Simulation summary

- HfZr2Nb2N5 (space group R3m), +0.8% biaxial strain in the (0001) plane: DFT-r2SCAN a 3.212 angstrom, c-axis lattice parameter 38.64 angstrom, volumetric mass density 8.902 g cm⁻³, avg. NN distance rNN 2.242 angstrom, lattice strain perpendicular to the (0001) planes -0.806 %
- GeSi2N4 (space group P21/m), +1% biaxial strain in the (010) plane, other dimensions held: DFT-PBEsol avg. NN distance rNN 1.760 angstrom, shortest Si–neighbor distance in the first coordination shell 1.745 angstrom, first-shell Si bond distance (max.) 1.761 angstrom
- ScIn3O6 (space group R3), biaxial ε∥ = -0.8%, (0001) plane: DFT-PBE atomic volume 13 Å^3/atom
- TiSSe (space group P3m1): optB88-vdW (remark: without LO-TO splitting) highest phonon wavenumber at q = 0 (without LO–TO splitting) 344 cm-1
- Sn4HfGe3 (space group P3m1): SevenNet-l3i5 (machine-learned potential) atomic volume 30 Å^3/atom
- SrTiO3 (space group P4mm), biaxial ε∥ = -0.8%, (001) plane: DFT-r2SCAN atomic volume 12 Å^3/atom [experiment: unstrained SrTiO3 (Pm-3m): volume 11.85 Å³/atom (diffraction)]
- cubic PbTiO3 (space group Pm-3m), started as Pm-3m: DFT-PBEsol atomic volume 12 Å^3/atom [experiment: PbTiO3 (P4mm): volume 12.67 Å³/atom (158 K, diffraction)]
- HfTaNiSi2 (space group I-4m2): SevenNet-l3i5 (machine-learned potential) (remark: without LO-TO splitting) highest phonon wavenumber at q = 0 (without LO–TO splitting) 504 cm-1
- CsRbPb2Br6 (space group P4/mmm): LAK atomic volume 43 Å^3/atom
- RuSi (space group P6_3/mmc), initialized in the NiAs-type phase: DFT-PBEsol volumetric mass density 7.653 g cm⁻³, avg. NN distance rNN 2.415 angstrom, a 3.307 angstrom, c-axis lattice parameter 5.919 angstrom, shortest Ru nearest-neighbor distance 2.415 angstrom [experiment: RuSi (cubic): density 8.246 g/cm³]
- Ga2AlN3 (space group Cm): HSE06@PBE theoretical smallest direct gap 3.706 eV [experiment: Ga2AlN3 (alloy, P63mc): band gap 4.09 eV (film, photoluminescence peak)]
- NaLiS2 (space group P6_3/mmc), biaxial ε∥ = +1.5%, (0001) plane: DFT-PBEsol a 4.195 angstrom, c-axis lattice parameter 10.25 angstrom, volumetric mass density 1.999 g cm⁻³, avg. NN distance rNN 2.437 angstrom, shortest Li–neighbor distance in the first coordination shell 2.646 angstrom, first-shell Li bond distance (max.) 2.646 angstrom
- Ni4Mn3Al (space group Im-3m): optB88-vdW density of electronic states g(E) within roughly 0.2 eV on either side of the Fermi level 0.788 states/eV per atom, spin polarisation in the vicinity of the Fermi level -46.94 %, highest spin moment of any atom 3.442 μB
- α-MgH2 (space group P4_2/mnm): DFT-PBEsol atomic volume 10 Å^3/atom [experiment: volume 10.27 Å³/atom (diffraction)]
- Ge2BiSb3S8 (space group C222): MACE-MPA-0 (machine-learned potential) heat of formation -0.2 eV atom⁻¹
- Ga-II (space group I-43d), +0.8% strain applied along the [111] axis: DFT-r2SCAN atomic volume 18 Å^3/atom [experiment: unstrained Ga (Cmcm): volume 18.63 Å³/atom (220 K, diffraction)]